Q: What does HSE06 hybrid DFT give for an Ag substitutional on Pt (Ag_Pt) (8-fold site) in monoclinic Ca2Pt6Pd2P (Cm, #8) (substitution level 1/18)?
A: The density of states within about 0.4 eV of the Fermi level is 0.351 states/eV per atom.

Task: estimate the HSE06 hybrid DFT result for a neutral O interstitial in RuRh3Al4 (Pmmm) (32-atom cell).
Answer: density of states within about 0.4 eV of the Fermi level 0.185 states/eV per atom

Task: estimate the PET-OMat-S (machine-learned potential) result for monoclinic CeYRh2P2 (Pc, #7).
Answer: shear modulus (Hill average) 36.24 GPa, Young's modulus (Hill average) 99.55 GPa, highest zone-centre vibration of the computed cell 357.3 cm⁻¹, energy of mixing from YRhP and CeRhP in the I41md structure 3.551 meV/atom, Poisson's ratio (Hill average) 0.374 and longitudinal speed of sound in a polycrystal 4.982 km/s

Q: What does PBEsol+DMFT give for a neutral Ti vacancy (V_Ti) (next to 6 N) in trigonal Ti3GaCN (P-3m1, #164) (48-atom host supercell)?
A: The largest lasting moment of a d shell in the paramagnet is 0.113 μB and the largest instantaneous moment of a d shell is 1.537 μB.

Task: estimate the r2SCAN meta-GGA result for tetragonal TaVO5 (P4/n, #85).
Answer: volume 13.2 Å³ per atom
As measured, TaVO5 (Pnma) has a volume of 16.19 Å³/atom (diffraction).

Task: estimate the DFT (PBEsol) result for a neutral Pb vacancy (V_Pb) in monoclinic K2PbHfSe4 (P2/m, #10) (relative to the pure elements, supercell of 32 atoms).
Answer: formation energy 2.58 eV

Q: What does r2SCAN meta-GGA give for a (100)-oriented surface of orthorhombic Cr5Co (Cmmm, #65) (7.9 Å thin film) (remark: doubtful: it includes the strain energy of another functional's geometry)?
A: The surface energy is 2.92 J/m².

Task: estimate the HSE06 hybrid DFT result for monoclinic Ba2ZnAs2 (C2/c, #15).
Answer: calculated widest gap near the Fermi level 1.170 eV and calculated gap between filled and empty levels 1.170 eV

Q: What does MACE-MPA-0 (machine-learned potential) give for the (110) surface of Au5Cu3 (P4/mmm) (8.0 Å film)?
A: The surface energy is 0.97 J/m².

Q: What does DFT (PBEsol) give for a (110)-oriented surface of tetragonal NbV4Fe5 (P4/mmm, #123) (5.9 Å thin film)?
A: The work function is 4.68 eV.

Q: What does r2SCAN meta-GGA give for a (010)-oriented surface of orthorhombic HfRhAs (Pnma, #62) (7.8 Å thin film)?
A: The surface energy is 1.97 J/m².

Q: What does HSE06 hybrid DFT give for a Ni substitutional on Al (Ni_Al) in orthorhombic Al2O3 (Pbcn, #60) (substitution level 1/16)?
A: The lattice constant a is 7.043 Å, the lattice constant b is 4.787 Å, the lattice constant c is 4.922 Å, the mean distance from the doped site to its 6 nearest neighbours is 1.954 Å and the change in volume per atom is 0.314 %.

Task: estimate the r2SCAN+SOC result for the (100) surface of YPt3As (I4mm) (8.0 Å film).
Answer: surface energy 1.44 J/m²

Q: What does HSE03 give for tetragonal CoPt2 (I4/mmm, #139)?
A: The magnetic moment is 0.90 μB per atom.

Q: What does HSE03 give for a neutral Sr vacancy (V_Sr) in tetragonal SrPdSb (I4_1md, #109) (30-atom host supercell)?
A: The density of states within about 0.4 eV of the Fermi level is 0.447 states/eV per atom.

Q: What does optB88-vdW give for rhombohedral Ca4RuO6 (R-3c, #167)?
A: The spin polarisation near the Fermi level is -77.46 % and the largest spin moment on one atom is 1.278 μB.

Q: What does HISS give for a (11-20)-oriented surface of hexagonal MoNiCu (P-6m2, #187) (4.1 Å thin film)?
A: The calculated band gap is 0.00 eV.

Q: What does DFT-LDA give for a (101)-oriented surface of tetragonal Li6S2Se (I4/mmm, #139) (11.9 Å thin film) (remark: doubtful: it includes the strain energy of another functional's geometry)?
A: The surface energy is 0.55 J/m².

Q: What does r2SCAN meta-GGA give for orthorhombic Hf3PAs (Cmcm, #63)?
A: The lattice constant a is 3.550 Å, the lattice constant b is 12.17 Å, the lattice constant c is 8.988 Å, the density is 10.97 g/cm³, the mean distance to the nearest neighbour is 2.573 Å and the mean distance from Hf to its 4 nearest neighbours is 2.638 Å.

Q: What does DFT (PBEsol) give for a neutral Zr-on-Pd antisite defect (Zr_Pd) (site 2 of 2) in tetragonal ZrPd3 (I4/mmm, #139) (Zr-rich limit, 32-atom supercell)?
A: The formation energy is -0.19 eV.

Task: estimate the MACE-MPA-0 (machine-learned potential) result for orthorhombic Y3Au4Si4 (Immm, #71).
Answer: bulk modulus 99 GPa

Task: estimate the vdW-DF2 result for the (001) surface of NaInSi2O6 (C2/c) (7.7 Å film) (remark: doubtful: it includes the strain energy of another functional's geometry).
Answer: surface energy 1.35 J/m²

Task: estimate the DFT (PBEsol) result for Te substituting for I (site 3 of 3) in Ba4PI5 (P-1) (1 in 15).
Answer: net spin moment of the cell 1 μB and largest spin moment on one atom 0.422 μB

Task: estimate the DFT (PBEsol) result for a (110)-oriented surface of antifluorite Mg2C (11.5 Å thin film).
Answer: calculated band gap 0.52 eV

Task: estimate the BEEF-vdW result for a Pt substitutional on Ru (Pt_Ru) in tetragonal MgRu2Ge2 (P4/mbm, #127) (substitution level 1/12).
Answer: density of states within about 0.4 eV of the Fermi level 0.380 states/eV per atom

Task: estimate the vdW-DF-cx result for a neutral O vacancy (site 1 of 2) in CuAsO4 (C2/c) (36-atom cell, from the pure elements) (remark: doubtful: it includes the strain energy of another functional's geometry).
Answer: formation energy 1.62 eV

Q: What does HSE06 hybrid DFT give for the (100) surface of Na2BaSiSe4 (I-42m) (3.7 Å film)?
A: The surface energy is 0.34 J/m².

Q: What does DFT (PBEsol) give for a nanosheet of monoclinic SbSeO (C2, #5) (thickness of 3 layers) (remark: doubtful)?
A: The hole mass (harmonic mean over directions) is 3.261 m_e.

Task: estimate the DFT (PBEsol) result for monoclinic Sn4Si4CGe7 (Pm, #6).
Answer: density of states within about 0.4 eV of the Fermi level 0.095 states/eV per atom

Q: What does r2SCAN meta-GGA give for tetragonal Zr3Pd4As4 (I-42m, #121)?
A: The formation energy is -0.83 eV per atom.

Q: What does r2SCAN-L give for TlCu3S2 (C2/m) (remark: doubtful: it includes the strain energy of another functional's geometry)?
A: The formation energy is -0.30 eV per atom.
In the lab, TlCu3S2 (C2/m) shows a formation enthalpy of -145.8 kJ/mol (298 K, EMF).

Q: What does r2SCAN+SOC give for a vanadium substitutional on W (5-fold site) in triclinic Ag2W2O7 (P-1, #2) (substitution level 1/8) (remark: doubtful: it includes the strain energy of another functional's geometry)?
A: The substitution energy is 0.67 eV.